Computed values

Within r2SCAN+D3(BJ), YInO3 in R32 is found to have a mean atomic volume of 13.6 Å³/atom. Experiment gives YInO3 (P63cm) a volume of 13.86 Å³/atom (diffraction).
Within WC, Ag2Mg2CS in P4mm is found to have an effective mass of electrons of 0.11 m0.
Within r2SCAN, spinel CdCr2O4 (AFM, alternating (001) planes) is found to have a calculated bandgap of 2.15 eV.
Within HSE06@PBE, yttrium aluminum oxide (YAl3O6) in R3 (ε_[0001] = -1.2%, uniaxial) is found to have a calculated smallest direct gap of 7.010 eV.